Relaxed structures from a DFT study of interstitial N in MgAl2O4 (Fd-3m)

They can include metastable forms and reference structures, such as a clean host or a free molecule. Learned potentials proposed many of the starting structures, and made any amorphous part.

A periodic cell (Al24Mg12NO48, charge +2, atomic moments summing to 0.8 μB), relaxed in r2SCAN with forces of up to 0.42 eV/Å left:
85
Lattice="-8.0847 -4.0424 4.0424 -4.0424 4.0424 8.0847 -4.0424 8.0847 -4.0424" pbc="T T T"
Al -4.039 6.044 -1.986
Al -6.051 8.084 -1.965
O -5.938 6.162 -1.885
O -9.943 3.951 -0.055
O -4.105 6.175 -0.094
O -5.921 7.97 -0.065
Al -2.026 2.063 0.009
Al -8.007 4.023 0.034
Al -5.995 6.059 0.014
O -3.885 1.885 0.143
O -6.104 4.166 0.133
O -7.933 5.94 0.171
Mg -11.75 4.473 0.406
Mg -7.031 1.026 1.042
Mg -7.06 9.071 1.05
O -10.715 6.217 1.785
O -3.881 0.091 1.937
O -10.228 1.899 1.898
O -2.093 1.91 1.94
O -7.822 4.11 1.948
N -9.911 5.335 1.863
O -6.05 5.96 1.944
Al -5.956 4.018 2.034
Al -7.848 6.013 2.042
O -8.207 -0.082 2.105
Al -3.983 2.005 2.066
O -5.882 2.121 2.144
O -8.293 7.883 2.097
O -12.231 3.909 2.167
O -4.082 3.914 2.165
Mg -9.104 3.061 2.996
Mg -5.022 -1.012 3.071
Mg -4.97 7.088 3.081
O -8.214 -1.854 3.902
O -10.021 -0.089 3.915
O -8.265 6.141 3.879
O -10.035 7.913 3.861
Al -8.112 0.043 4.019
Al -6.065 2.045 4.008
O -4.13 2.128 3.992
O -5.897 3.941 3.959
Al -8.095 8.097 4.02
O -7.986 1.945 4.124
Al -3.996 4.034 4.072
Al -12.097 4.051 4.063
O -6.211 8.184 4.11
O -7.989 10.069 4.13
O -6.188 0.124 4.153
O -10.178 4.216 4.178
O -11.961 5.98 4.206
Al -10.092 6.09 4.328
Mg -7.066 5.045 5.042
Mg -11.087 1.021 5.087
Mg -11.106 9.094 5.073
O -8.013 0.179 5.945
O -6.216 1.947 5.908
O -8.004 8.186 5.904
Al -6.121 0.157 6.027
Al -8.124 2.061 6.043
O -11.981 4.171 5.979
Al -10.092 4.041 6.15
O -3.881 4.181 6.101
O -10.189 5.966 6.098
Al -12.132 6.061 6.127
Al -14.085 8.109 6.07
Al -6.07 8.081 6.052
O -9.994 2.16 6.203
O -8.178 3.958 6.2
O -14.03 6.187 6.214
O -5.962 6.185 6.157
O -12.198 7.97 6.216
Mg -5.136 2.989 6.974
Mg -9.061 -1.007 7.091
Mg -9.016 7.09 7.15
O -8.146 2.143 7.977
O -9.966 3.927 8.026
O -12.227 6.164 8.015
Al -10.064 2.025 8.123
Al -8.053 4.04 8.119
Al -14.115 6.037 8.104
O -10.183 0.106 8.238
O -11.979 1.89 8.233
O -6.031 4.171 8.223
O -10.177 1.922 10.021
Al -12.11 2.073 10.095
